Computed values

[rev-vdW-DF2] LiBS2 (lithium metathioborate) (space group P3m1), under uniaxial strain of +2% in the [0001] direction, other dimensions fixed (remark: doubtful): hole eff. mass (directional harmonic avg.) = 0.857 mₑ
[PBEsol] Si2HfMo2N5 (space group R3m): volume = 9.3 Å^3/atom
[PBEsol] VSc3KP4 (space group P-43m), +2.4% (001) biaxial strain, out-of-plane dimension fixed: electronic density of states near the Fermi level (within about 0.2 eV) = 1.135 states/eV per atom, strain energy = 9.949 meV per atom, average in-plane stress (σxx + σyy)/2 (tensile > 0) = 2.357 GPa
[r2SCAN] HfSTe, sheet, in-plane strain: +2.4%, biaxial (remark: doubtful): electron affinity χ = 4.59 eV
[PET-OMat-S (machine-learned potential)] InAuRb2I6 (space group Fm-3m): heat of formation = -0.88 eV/atom
[PBEsol] MgB2H8 (space group P42nm), +0.5% biaxial strain in the (100) plane: hole eff. mass (directional harmonic avg.) = 2.023 mₑ, strain energy = 0.047 meV per atom, average in-plane stress (σxx + σyy)/2 (tensile > 0) = 0.186 GPa
[PBEsol] ordered Ba0.5Ca0.5Si2 (space group P2/m), in the unit cell of BaSrSi4: ⟨dNN⟩ = 2.651 Å, average of the 18 shortest interatomic distances from the Ca site = 3.629 Å
[PBE] Co (space group Fm-3m): second-order elastic constant C12 = 170.5 GPa, second-order elastic constant C44 = 142.8 GPa, max. atomic spin moment ms = 1.680 Bohr magnetons, speed of sound (shear waves, polycrystal) = 3.355 km s⁻¹, θD^el = 502.8 K; vs measured: C12 160 GPa (298 K), C44 92 GPa (298 K), Debye temperature 410 K (cubic); Co (P63/mmc): transverse speed of sound 3.1 km/s (293 K); Co (cubic close-packed (fcc), nanocrystalline, Fm-3m): ordered moment 1.8 μB (film, 21.6 nm, for Co, 300 K, SQUID magnetometry)
[PBEsol] Al2CuRh (space group P4/mmm): bulk modulus B0 = 164 GPa
[PBE] ZrN (space group P-6m2): crystallographic density Dx = 7.003 g/cm3, ⟨dNN⟩ = 2.328 Å, length of lattice vector a = 3.140 Å, cell length c = 2.922 Å, shortest interatomic distance involving Zr = 2.328 Å; vs measured: ZrN (rocksalt, Fm-3m): density 7.3 g/cm³ (X-ray density)
[PBE] Nb6AlSb (space group Pm-3), +0.5% uniaxial strain along [111]: volume = 18.1 Å^3/atom
[HSE06@PBE] ordered Cs1.5Rb1.5OBr (space group Fmmm): calculated bandgap energy = 1.67 eV